We ran DFT (LDA) on ordered Ga0.2Al0.8As (I-4m2) and found that its computed band gap is 1.29 eV.
When As5BGa4 (I-4m2) (-2% uniaxial strain along [100]) is calculated with DFT-HSE06, the computed band gap is 1.07 eV.
When CuSnTi (P6_3mc) is calculated with DFT-HSE06, the computed band gap is 0.00 eV.
When MoSi2-type Zr2Pd (I4/mmm) (+4.5% shear strain between [110] and [001]) is calculated with r2SCAN+SOC, the computed band gap is 0.00 eV.
In the lab, In0.5Ga0.5N (alloy, wurtzite, P63mc) shows a band gap of 1.75 eV (film, 295 K, optical absorption). When ordered In0.5Ga0.5N (Cm) is calculated with evGW0@PBEsol, the computed band gap is 1.29 eV.
When GeO4Ti (I-4m2) (+2% biaxial strain in the (001) plane) is calculated with M06, the computed band gap is 4.46 eV.
When NiV (P2_1/m) is calculated with DFT-HSE06, the computed band gap is 0.00 eV.
In the lab, unstrained ZrS3 (monoclinic, P21/m) shows an optical gap of 2.17 eV (single crystal, optical transmission). We ran HISS+SOC on ZrS3 (P21/m) (+3% uniaxial strain along [010]) and found that its computed band gap is 2.53 eV.